Simulation summary

With PET-MAD-S 1.6 (machine-learned potential), we obtain for tetragonal ordered GeSe0.5Te0.5 in P4/mmm, #123 (under 1 GPa pressure) (remark: without LO-TO splitting) a top zone-centre optical mode of 90 cm-1.

With PET-MAD-S 1.6 (machine-learned potential), we obtain for Cd5S2SeTe2 in R3m (-2.25% uniaxial strain along [0001]) (remark: without LO-TO splitting) a top zone-centre optical mode of 282 cm-1.

Calculations on orthorhombic CuMgO2 in Pmn2_1, #31 with MACE-MPA-0 (machine-learned potential) (remark: without LO-TO splitting) yield a top zone-centre optical mode of 523 cm-1.

With GGA-PBEsol, we obtain for SnCsI2Br perovskite in P4/mmm, #123 (+0.75% [100] uniaxial strain) (remark: without LO-TO splitting) a top zone-centre optical mode of 50 cm-1.

Calculations on SiGe in P63mc with GGA-PBEsol (remark: without LO-TO splitting) yield a top zone-centre optical mode of 482 cm-1. In the lab, Si0.5Ge0.5 (diamond-type random alloy, Fd-3m) shows a highest zone-centre phonon of 490 cm⁻¹ (film, 300 K, Raman scattering).

With GGA-PBEsol, we obtain for orthorhombic PtHfSi in Pnma, #62 ((001) biaxial strain, ε = +1.5%) (remark: without LO-TO splitting) a top zone-centre optical mode of 388 cm-1.

With vdW-DF-cx, we obtain for cubic MoTa in Pm-3m, #221 ((111) biaxial strain, ε = +0.5%) (remark: without LO-TO splitting) a top zone-centre optical mode of 228 cm-1.

Calculations on cubic SnAu3 in Fm-3m, #225 (with the lattice vectors of Au3Pb) with r²SCAN (remark: without LO-TO splitting) yield a top zone-centre optical mode of 76 cm-1.

Calculations on Li2NbTaO6 in R-3 with SevenNet-l3i5 (machine-learned potential) (remark: without LO-TO splitting) yield a top zone-centre optical mode of 863 cm-1.

Calculations on a sheet of MoSe2 with TPSS (remark: without LO-TO splitting) yield a top zone-centre optical mode of 351 cm-1.

With GGA-PBE, we obtain for half-Heusler NiHfSi ((001) biaxial strain, ε = -2.25%) (remark: without LO-TO splitting) a top zone-centre optical mode of 326 cm-1.

With GFN1-xTB (tight binding), we obtain for tetragonal Al2GaAs3 in I-4m2, #119 (+2% [001] uniaxial strain) (remark: without LO-TO splitting) a top zone-centre optical mode of 353 cm-1.